## orthorhombic Cd7In3O2 (Cmmm)
MACE-MPA-0 (machine-learned potential) results
remark: without LO-TO splitting
highest-frequency Γ mode without LO–TO splitting: 414 cm-1

## tetragonal Rh3Ni3Ag2Al8 (P4/mmm)
DFT-PBEsol results
remark: without LO-TO splitting
highest-frequency Γ mode without LO–TO splitting: 352 cm-1

## orthorhombic AuCuZn2 (Pmmn), biaxial ε∥ = -0.8%, (001) plane
DFT-PBEsol results
remark: without LO-TO splitting
highest-frequency Γ mode without LO–TO splitting: 210 cm-1

## hexagonal MoP (P63/mmc), biaxial ε∥ = -2%, (0001) plane
PET-OMat-S (machine-learned potential) results
remark: without LO-TO splitting
highest-frequency Γ mode without LO–TO splitting: 469 cm-1
experimental value: unstrained MoP (P-6m2): highest zone-centre phonon = 409 cm⁻¹ (single crystal, Raman at room temperature)

## tetragonal Ni2CuAl (P4/mmm)
DFT-PBEsol results
remark: without LO-TO splitting
highest-frequency Γ mode without LO–TO splitting: 331 cm-1

## MnCo2In (Fm-3m)
DFT-HSE06 results
remark: doubtful; without LO-TO splitting
highest-frequency Γ mode without LO–TO splitting: 220 cm-1

## tetragonal W2RuAg (P4/mmm)
PET-OMat-S (machine-learned potential) results
remark: without LO-TO splitting
highest-frequency Γ mode without LO–TO splitting: 221 cm-1

## NbMoSi3C5 (P3m1)
SevenNet-l3i5 (machine-learned potential) results
remark: without LO-TO splitting
highest-frequency Γ mode without LO–TO splitting: 864 cm-1

## rhombohedral LiRhSe2 (R-3m)
MACE-MPA-0 (machine-learned potential) results
remark: without LO-TO splitting
highest-frequency Γ mode without LO–TO splitting: 215 cm-1

## monoclinic KrF3 (P21/c), P = 1 GPa
r2SCAN+D3(BJ) results
remark: without LO-TO splitting
highest-frequency Γ mode without LO–TO splitting: 585 cm-1

## FeRhAl2 (P4/mmm)
SevenNet-0 (machine-learned potential) results
remark: without LO-TO splitting
highest-frequency Γ mode without LO–TO splitting: 337 cm-1

## rhombohedral Sn2Hg2SeTe3 (R-3m)
PET-MAD-S 1.6 (machine-learned potential) results
remark: without LO-TO splitting
highest-frequency Γ mode without LO–TO splitting: 135 cm-1